Calculated properties

fluorite titanium dioxide was studied in DFT-r2SCAN, where its V/N equals 9.2 Å³ per atom. In the lab, TiO2 (P42/mnm) shows a volume of 10.41 Å³/atom (diffraction). orthorhombic AlB7N8 in Amm2 was studied in GFN1-xTB (tight binding) (remark: doubtful: it relaxed to a cell whose proportions differ from the given one's by over 8%), where its effective mass of electrons equals 1.08 m0. Within DFT-PBE, orthorhombic NbO10Ta3 in Pmm2 (ε_biax = +1% in the (001) plane) is found to have a length of lattice vector a of 3.896 Å, a unit cell dimension b of 7.495 Å, a unit-cell parameter c of 6.197 Å, a theoretical density of 7.302 g/cm^3, a mean distance to the closest neighbouring atom of 1.950 Å and a shortest bond length from Ta to its first coordination sphere of 1.935 Å. antiferrodistortive strontium titanate was studied in DFT-PBE (remark: without LO-TO splitting), where its top zone-centre optical mode equals 793 cm^-1. In the lab, SrTiO3 (cubic perovskite, Pm-3m) shows a highest zone-centre phonon of 546 cm⁻¹ (earlier experimental reports). rhombohedral BiO3Ru in R3c was studied in r2SCAN+rVV10, where its DOS within ~0.2 eV of EF equals 0.640 states/eV per atom. Within revPBE, schreibersite (triiron phosphide) is found to have a net magnetic moment μ of 1.50 μ_B/atom. In the lab, Fe3P (I-4) shows a saturation moment per atom of 1.35 μB. Within DFT-r2SCAN, rhombohedral AlGa2InSb4 in R3m (+3% (0001) biaxial strain, out-of-plane dimension fixed) is found to have a mean distance to the closest neighbouring atom of 2.716 Å, a shortest bond length from Al to its first coordination sphere of 2.692 Å and a maximum distance from Al to its first-shell neighbors of 2.757 Å. Within revTPSS, hexagonal NiPd in P-6m2 is found to have a net magnetic moment μ of 0.54 μ_B/atom. cubic AgF6FeK2 in Fm-3m (+2% [111] uniaxial strain, lateral dimensions fixed) was studied in DFT-PBE (remark: not the ground state), where its mean distance to the closest neighbouring atom equals 2.241 Å, its shortest bond length from Ag to its first coordination sphere equals 2.422 Å and its maximum distance from Ag to its first-shell neighbors equals 2.422 Å. Within DFT-PBE, SrAl4 in I4/mmm (-1.5% uniaxial strain along [001]) is found to have a length of lattice vector a of 4.476 Å, a unit-cell parameter c of 11.09 Å, a theoretical density of 2.923 g/cm^3, a mean distance to the closest neighbouring atom of 2.792 Å, a shortest bond length from Al to its first coordination sphere of 2.587 Å and a maximum distance from Al to its first-shell neighbors of 2.682 Å. In experiments on unstrained SrAl4 (BaAl4 type, I4/mmm), a = 4.462 Å. In experiments on unstrained SrAl4 (I4/mmm), the density is 2.948 g/cm³ (X-ray density). Within DFT-r2SCAN, trigonal cadmium tin nitride in P3m1 (P = 3 GPa) is found to have a DOS within ~0.2 eV of EF of 0.132 states/eV per atom. monoclinic CN2Nb3 in C2/m (ε_biax = -0.75% in the (001) plane) was studied in DFT-PBE, where its DOS within ~0.4 eV of EF equals 0.429 states/eV per atom, its strain energy per atom equals 2.206 meV atom⁻¹ and its average of the two in-plane principal stresses (tension taken as positive) equals -4.259 GPa. orthorhombic MoSe4W in Pmma (+2% (100) biaxial strain, out-of-plane dimension fixed) was studied in MACE-MPA-0+D3(BJ) (machine-learned potential), where its strain energy per atom equals 12.13 meV atom⁻¹ and its average of the two in-plane principal stresses (tension taken as positive) equals 4.536 GPa. RhAl2 in Fm-3m was studied in DFT-r2SCAN, where its theoretical density equals 5.268 g/cm^3, its mean distance to the closest neighbouring atom equals 2.523 Å, its length of lattice vector a equals 5.827 Å and its Rh-site bond length averaged over the 8 nearest neighbours equals 2.523 Å. orthorhombic Pt2SiSn in Pmc21 was studied in PET-MAD-S 1.6 (machine-learned potential), where its GH equals 24.73 GPa and its VRH-averaged elastic modulus E equals 67.66 GPa. InGaO3 in Cm (+2% uniaxial strain along [010], other dimensions held) was studied in DFT-r2SCAN, where its calculated direct band gap equals 1.861 eV. Experimentally, unstrained InGaO3 (β-Ga2O3 type, C2/m) has a band gap of 3.3 eV (approximate). Within PET-OMat-S (machine-learned potential), tetragonal Al2CoCu in I4/mmm is found to have a ΔEf of -0.39 eV/atom. Within MACE-MPA-0 (machine-learned potential), monoclinic BiGe2SbTe5 in Cm is found to have a minimum optical phonon frequency ω_min at the Γ point (imaginary modes negative) of -79.84 cm^-1. Within GW (G₀W₀@PBE), orthorhombic Ga2S2Se in Imm2 (+2.4% (100) biaxial strain, out-of-plane dimension fixed) is found to have a calculated direct band gap of 1.681 eV. Mg5S4Se in R3m was studied in DFT-PBEsol, where its effective mass of electrons equals 0.24 m0. Within DFT-PBE, monoclinic AlAs2Ga2P in Cm (+2% (001) biaxial strain, out-of-plane dimension fixed) is found to have a calculated direct band gap of 1.039 eV. Within DFT-PBE, orthorhombic Cr2LaP2 in Pmmn is found to have a V/N of 17.8 Å³ per atom. Within DFT (LDA), monoclinic Mg3O8Zn5 in Pm (Pm atomic arrangement with 54% mixed pairs) is found to have a calculated direct band gap of 1.691 eV. Within PET-MAD-S 1.6+D3(BJ) (machine-learned potential), TiSnSe4 in P3m1 (+1% biaxial strain in the (0001) plane) is found to have a V/N of 24.6 Å³ per atom.